Calculated properties

crystal & symmetry & system & functional & remark & result & experimental value \\
\hline
ZnCl$_2$ (100) covered by CuAl$_2$ (101) & - & - & r2SCAN+rVV10 with HSE06 band edges & this method failed a lab check: a barrier's change between two metals on one substrate & Schottky barrier Φ$_n$ 2.02 eV; Schottky barrier Φ$_p$ 3.55 eV & - \\
NaScO$_2$ (10$\bar{1}$4) covered by Ag (100) & - & - & r2SCAN+rVV10 with HSE06 band edges & this method failed a lab check: a barrier's change between two metals on one substrate & Schottky barrier Φ$_n$ 2.83 eV; Schottky barrier Φ$_p$ 2.96 eV & - \\
barium yttrium tantalate & I4/m & partner: Al(001), face: (0 0 1) & DFT-r2SCAN & - & work of adhesion at the interface with Al(001) calculated with the r2SCAN functional 0.73 J/m2; wetting ratio with the aluminum (001) surface calculated using the r²SCAN meta-GGA 0.34 & - \\
Ir3Ru on amorphous HfSiO4 & - & - & r2SCAN with HSE06 band edges & a learned potential made the glass; doubtful & Schottky barrier Φ$_p$ 3.89 eV & - \\
4H SiC (11$\bar{2}$0)/ScPO$_4$ (110) heterointerface & - & - & r2SCAN+rVV10 with HSE06 band edges & - & valence band step from ScPO$_4$ to SiC 3.27 eV; conduction band step from ScPO$_4$ to SiC -0.296 eV & - \\
ScAlCO (01$\bar{1}$2)/ZnO (10$\bar{1}$0) heterointerface & - & - & r2SCAN+rVV10 with HSE06 band edges & - & valence band step from ZnO to ScAlCO 2.60 eV; conduction band step from ZnO to ScAlCO 1.25 eV & - \\
LaSeF (10$\bar{1}$4)/Cu$_2$CdSiTe$_4$ (001) heterointerface & - & - & r2SCAN+rVV10 with HSE06 band edges & - & valence band step from Cu$_2$CdSiTe$_4$ to LaSeF -0.756 eV; conduction band step from Cu$_2$CdSiTe$_4$ to LaSeF 0.552 eV & - \\
Ir$_3$Si (001)/Ta$_3$I$_7$ (001) & - & - & r2SCAN+rVV10 & - & shortest film–substrate distance 2.62 Å; interfacial dipole 0.580 eV & - \\
Lu (0001)/Ba$_3$Nb$_2$O$_8$ (0001) & - & - & r2SCAN+rVV10 & - & shortest film–substrate distance 2.15 Å; interfacial dipole 2.88 eV & - \\
GaAs/GaP interface (substrate: GaAs$_{0.625}$P$_{0.375}$(001)) & - & - & HSE06+SOC & - & conduction band step from GaAs to GaP -0.000504 eV; valence band step from GaP to GaAs 0.447 eV; theoretical E$_g$(GaAs) 1.39 eV; theoretical E$_g$(GaP) 1.83 eV & - \\
Er3Si5 on AlAs(001) & - & - & r2SCAN with HSE06 band edges & this method failed a lab check: a barrier's change between two contacts on one III–V crystal; this method failed a lab check: a barrier's change between two nitrides or other such compounds on Si or Ge; 4f levels left out & Schottky barrier Φ$_n$ 0.424 eV; Schottky barrier Φ$_p$ 1.57 eV & - \\
SrMg$_2$N$_2$ (10$\bar{1}$1)/WSe$_2$ (0001), fit 2 & - & - & r2SCAN+rVV10 & - & work of interfacial separation 0.473 J/m2; shortest film–substrate distance 2.86 Å; interfacial dipole -0.978 eV & - \\
CuPN$_2$ (101)/PbSe (100) heterointerface & - & - & r2SCAN+rVV10 with HSE06 band edges & - & valence band step from PbSe to CuPN$_2$ -1.49 eV; conduction band step from PbSe to CuPN$_2$ 1.49 eV & - \\
intermetallic LaGaBi$_2$ & P6/mmm & - & r2SCAN+rVV10 & - & mean atomic volume 29.2 A^3/atom & volume = 29.10 Å³/atom (295 K, diffraction) \\
In0.875Ga0.125As/In0.5Al0.3125Ga0.1875As on In0.625Al0.375As(001) & - & - & HSE06+SOC & - & conduction band step from In$_{0.875}$Ga$_{0.125}$As to In$_{0.5}$Al$_{0.3125}$Ga$_{0.1875}$As 0.447 eV; valence band step from In$_{0.5}$Al$_{0.3125}$Ga$_{0.1875}$As to In$_{0.875}$Ga$_{0.125}$As 0.225 eV; theoretical E$_g$(In$_{0.875}$Ga$_{0.125}$As) 0.362 eV; theoretical E$_g$(In$_{0.5}$Al$_{0.3125}$Ga$_{0.1875}$As) 1.03 eV & - \\
Fm-3m MgS(100) on I-42m Ag2ZnSnS4(001) & - & - & r2SCAN+rVV10 & - & work of interfacial separation 0.450 J/m2; shortest film–substrate distance 2.58 Å; interfacial dipole -0.781 eV & - \\